Compound & Space group & Theory & αc (300 K, r²SCAN) [10⁻⁶/K] & measured \\
\hline
Be1 O8 Si2 Zn3 & R3, no. 146 & r2SCAN, quasi-harmonic to first order & 3.5 & - \\
Be2 La2 O7 Si1 & P-421m, no. 113 & r2SCAN, quasi-harmonic to first order & 5.7 & - \\
SrZrO3 & Pnma & r2SCAN, quasi-harmonic to first order & 11.8 & linear thermal expansion coefficient 12.09 10⁻⁶/K (orthorhombic perovskite, along c, 295 to 953 K, high-temperature powder XRD) \\